Calculated properties

Calculations on CdPb₃S₂Se₂ (R3m) with PET-OMAD-S (machine-learned potential) yield a bulk modulus of 55 GPa.
With PET-OMat-S (machine-learned potential), we obtain for AgPt₅ (P4/mmm) (remark: without LO-TO splitting) a top zone-centre optical mode of 179 1/cm.
With r2SCAN meta-GGA, we obtain for LaY2In3 (P4/mmm) a volume of 27.9 Å³/atom.
With r2SCAN meta-GGA, we obtain for Ga₂Al₂AsBi₃ (P3m1) (on the lattice of Ga2Al2AsSb3) a lowest optical phonon frequency at Γ (imaginary shown as negative) of 24.49 1/cm.
With HSE06 hybrid DFT, we obtain for InGa4PAs4 (R3m) (at 3 GPa) (remark: without LO-TO splitting) a top zone-centre optical mode of 380 1/cm.
Calculations on CdS (R3m) (+1.5% biaxial strain in the (0001) plane) with HSE06 hybrid DFT yield a unit-cell parameter a of 4.230 Å, a unit cell dimension c of 50.17 Å, a mass density of 4.628 g/cm3, an average nearest-neighbor distance ⟨dNN⟩ of 2.561 Å, a d_min(S–first shell) of 2.560 Å and a longest center-to-vertex distance in the S coordination polyhedron of 2.567 Å. Experimentally, unstrained CdS (phase not stated) has a density of 4.82 g/cm³ (single crystal, hexagonal, class 6mm).
Calculations on Ca2ZnAl3 (R-3m) with r2SCAN meta-GGA yield a ρ(300 K) of 13.1 μΩ·cm.
Calculations on In3GaAlSb5 (R3m) (+4.5% shear strain between [0001] and [1-100]) with PET-OMAD-S (machine-learned potential) yield a lowest optical phonon frequency at Γ (imaginary shown as negative) of 22.59 1/cm.
Calculations on PbLiN (P6₃mc) with HSE06 hybrid DFT yield a calculated direct gap Eg,dir of 1.885 eV.
With ωB97X, we obtain for Li₂TeIBr₅ (Cm) a calculated energy gap of 6.67 eV.
Calculations on MgAg₂Sr₂O₂Se₂ (I4/mmm) with r2SCAN meta-GGA yield a me* of 0.23 m0.
Calculations on Cd6TeS5 (Cm) with r²SCAN+D3(BJ) yield a me* of 0.15 m0.
With r2SCAN meta-GGA, we obtain for AuB (I4/mmm) an in-plane ρ0 × λ (⊥ c) of 7.905 10⁻¹⁶ Ω m² and a ρλ figure of merit for c-axis transport of 23.85 10⁻¹⁶ Ω m².
With DFT (PBEsol), we obtain for InGeTe₂ (R3̄m) (+1.5% biaxial strain in the (0001) plane) a unit-cell parameter a of 4.331 Å, a unit cell dimension c of 20.44 Å, a mass density of 6.640 g/cm3, an average nearest-neighbor distance ⟨dNN⟩ of 2.999 Å, a d_min(Te–first shell) of 2.972 Å and a longest center-to-vertex distance in the Te coordination polyhedron of 3.082 Å.
With GAM, we obtain for Al₂GaScN₄ (Pmm2) (remark: without LO-TO splitting) a top zone-centre optical mode of 681 1/cm.
With TM, we obtain for Ta₂SrBa₃O₉ (P3̄m1) a volume of 15.6 Å³/atom. Experiment gives Ta2SrBa3O9 (P63/mmc) a volume of 16.34 Å³/atom (diffraction).
Calculations on Pt₂ZnMgO₆ (R3) with r²SCAN+D3(BJ) yield a static dielectric constant ε0 of 12.3.
With DFT (PBEsol), we obtain for scheelite-type WBaO₄ (I4₁/a) (+2% biaxial strain in the (001) plane) a lowest optical phonon frequency at Γ (imaginary shown as negative) of 63.47 1/cm, a relative permittivity εr (electronic contribution, averaged over directions) of 3.511, a long-wavelength index of refraction (isotropic average) of 1.874 and a refractive index difference ne − no of 0.002. When unstrained WBaO4 (tetragonal, I41/a) is measured, the refractive index is 1.84 (at 1064 nm).
With DFT (PBEsol), we obtain for Ag2Cu4AsPS8 (Pm) a mh* (harmonic average over directions) of 0.663 m0, a Hill shear modulus of 28.27 GPa, an aggregate Young's modulus Y (VRH) of 75.93 GPa, a maximum zone-centre vibrational frequency of the computational cell of 469.3 1/cm, a ΔE_mix vs. Pmn21 AgCu₂PS₄ and Pmn21 AgCu₂AsS₄ of 2.013 meV atom⁻¹ and a Poisson's ratio (Voigt–Reuss–Hill average) of 0.343.
With HSE06 hybrid DFT, we obtain for PtBi₃In₆ (Cm) a calculated energy gap of 0.00 eV.
With MS1, we obtain for VSc₃O₄Cl₄ (Fmm2) a calculated energy gap of 1.75 eV.
With DFT (PBEsol), we obtain for CdK₂GeS₄ (C2) (on the lattice of K2CdSnS4) (remark: without LO-TO splitting) a top zone-centre optical mode of 367 1/cm.
Calculations on Cd₄S₂SeTe (R3m) (-0.75% uniaxial strain along [1-100]) with PET-OMAD-S (machine-learned potential) yield a volume of 27.7 Å³/atom.
Calculations on Cu₃Ba₂S₅ (Cmmm) with DFT (PBEsol) yield a volume of 23.0 Å³/atom.
With TM, we obtain for PbSnK₄Se₂Te₂ (Pm) a volume of 38.9 Å³/atom.
Calculations on AlGa₄As₂P₃ (Imm2) with r2SCAN meta-GGA yield a formation energy of -0.53 eV per atom.
Calculations on Zn₂HgCd₂Te₅ (R3m) with PET-OMAD-S+D3(BJ) (machine-learned potential) yield a lowest optical phonon frequency at Γ (imaginary shown as negative) of 17.07 1/cm.
With r2SCAN meta-GGA, we obtain for IrKRb₂Br₆ (Fm3̄m) a me* of 0.64 m0.
Calculations on AlCuSe₂ (P4₂/m) (+0.75% biaxial strain in the (001) plane) with SOGGA yield a calculated energy gap of 2.01 eV. In experiments on unstrained AlCuSe2 (I-42d), the band gap is 2.67 eV (295 K).
Calculations on SrBaSb₂As₂ (Pm) with PBEsol+SOC (remark: doubtful) yield a DOS near EF (about ±0.2 eV) of 0.299 states/eV per atom.
With r2SCAN meta-GGA, we obtain for Ni₃FeCo₄ (Im3̄m) a lowest optical phonon frequency at Γ (imaginary shown as negative) of 92.67 1/cm.
With SOGGA11, we obtain for Ga₂CuLaCd (I4̄m2) a DOS near EF (about ±0.2 eV) of 0.422 states/eV per atom.